DFT results

PET-OMat-S (machine-learned potential) gives Ni2PdCoGe4 [Pm, No. 6] (uniaxially strained by +1.5% along [100]) a volume of 14 Å³/atom.
EAM (force field) predicts that Fe5Co4Ni [P4/mmm] (remark: without LO-TO splitting) has a top optical phonon of 286 cm-1.
HSE06@PBE gives Cs4SeS4 [P-43m, No. 215] (under biaxial strain of +4.5% in the (111) plane, other dimensions fixed) a computed band gap of 2.0 eV.
AM05 predicts that Al4Ni3Rh [P4/mmm, No. 123] (remark: doubtful: it includes the strain energy of another functional's geometry) has an energy of formation of -0.8 eV/atom.
PBE+D3(BJ) gives tetragonal silver iodide (biaxially strained by +3% in the (001) plane) a lowest optical phonon at the zone centre (negative if imaginary) of 17.80 cm⁻¹.
MACE-MPA-0 (machine-learned potential) predicts that W5Ta5N12 [P321, No. 150] has an elastic constant C44 of 100.4 GPa, a Poisson's ratio (Hill average) of 0.326, a longitudinal speed of sound in a polycrystal of 5.259 km/s, a transverse speed of sound in a polycrystal of 2.675 km/s and an elastic Debye temperature of 404.0 K.
HSE06@PBE gives a two-dimensional crystal of GeBi2Te4 (ε_yy = +1%, other strain components zero, y in-plane and ⊥ shortest lattice vector) (remark: doubtful) an ionization energy of 4.9 eV.
PET-OMat-S (machine-learned potential) gives chalcopyrite zinc tin arsenide [I-42d, No. 122] (at 1.5 gigapascals) a volume of 26 Å³/atom. In experiments on ZnSnAs2 (I-42d) at ambient pressure, the volume is 25.04 Å³/atom (diffraction).
DFT-PBEsol gives GeSi11 [Cm, No. 8] (remark: doubtful: it includes the strain energy of another functional's geometry) an energy of formation of 0.0 eV/atom.
DFT-PBE predicts that VTaCSi [R3m] (+2% uniaxial strain along [0001]) has a lattice constant a of 3.018 Å, a lattice constant c of 19.87 Å, a density of 8.647 g/cm³, a mean distance to the nearest neighbour of 2.236 Å, a shortest distance from C to its first shell of neighbours of 2.026 Å and a longest distance from C to its first shell of neighbours of 2.175 Å.
PET-OMat-S (machine-learned potential) predicts that FeMnVTi [P4mm, No. 99] has an energy of formation of -0.3 eV/atom.
SevenNet-l3i5 (machine-learned potential) gives cubic Pb2ScTaO6 [Fm-3m] a volume of 14 Å³/atom.